Simulation summary

At the r2SCAN+D3(BJ) level, C2H12Ga2N2 in No. 14 (under an applied pressure of 1.5 GPa) shows a computed min. direct gap of 5.152 eV.

When unstrained InS (Pnnm) is measured, the smallest direct gap is 2.45 eV (single crystal, 290 K, electroreflectance). At the PBEsol level, InS in No. 58 (shear strain of +2.25% between the [010] and [100] directions) shows a computed min. direct gap of 1.464 eV.

According to HSE06, Sr2TiPbO6 in No. 146 (fixed Sr2ZrPbO6 cell) has a computed min. direct gap of 2.856 eV.

Experimentally, unstrained Cu2ZnSiTe4 (tetragonal, I-42m) has a band gap of 1.47 eV. At the evGW0@r2SCAN level, stannite-type Cu2ZnSiTe4 (+3% (110) biaxial strain) shows a computed min. direct gap of 0.649 eV.

At the r2SCAN+D4 level, C9H11ClN2O in P-1 (at 0.5 GPa) shows a computed min. direct gap of 3.081 eV.

According to PBE0, ZnZrF6 in No. 166 (fixed CdZrF6 cell) has a computed min. direct gap of 9.121 eV.

At the r2SCAN0 level, SbGaO2Se in No. 99 (+0.75% (001) biaxial strain) shows a computed min. direct gap of 3.545 eV and an optical transition energy (median) of 6.652 eV.

In the lab, AgAlS2 (chalcopyrite, I-42d) at ambient pressure shows a band gap of 3.13 eV. At the HSE12 level, chalcopyrite AgAlS2 in I-42d (at 3 GPa) shows a computed min. direct gap of 3.706 eV.